Formula  Space group  System  Theory  Remark  Average volume per atom [Å³/atom]  expt.
TaNi4Al5  P4/mmm  -  MACE-MPA-0 (machine-learned potential)  -  12.9  -
CoPt  P-3m1  -  DFT (PBEsol)  -  13.1  CoPt (P4/mmm): volume 13.34 Å³/atom (diffraction)
Cu2Sn2Te3  P21/c  at 4 GPa  DFT (r2SCAN)  -  23.7  -
TiV5Mo2  I4/mmm  -  MACE-MPA-0 (machine-learned potential)  -  14.3  -
Si2CN4  Aea2  -4.5% biaxial strain in the (010) plane  DFT (r2SCAN)  -  12.2  -
Al5As4Sb  I-4  +1.5% uniaxial strain along [001]  GFN1-xTB (tight binding)  -  22.4  -
VPt4Si5  P3m1  -  SCAN+rVV10  -  15.6  -
C5H5Cl3Ti  P21/m  at 1.5 GPa  PET-OMat-S+D3(BJ) (machine-learned potential)  -  12.7  C5H5Cl3Ti (P21/m) at ambient pressure: volume 14.71 Å³/atom (296 K, diffraction)
XeF3  P21/c  -  r2SCAN+D3(BJ)  -  18.3  -
CdI2-type SiS2  P-3m1  at 2 GPa  DFT (LDA)  -  16.6  SiS2 (I-42d) at ambient pressure: volume 21.34 Å³/atom (diffraction)
BeCu2SiSe4  Pmm2  -  DFT (PBEsol)  doubtful: it relaxed to a cell whose proportions differ from the given one's by over 8%  19.6  -
Sr3C  Cmme  at 1 GPa  DFT (PBEsol)  -  32.4  -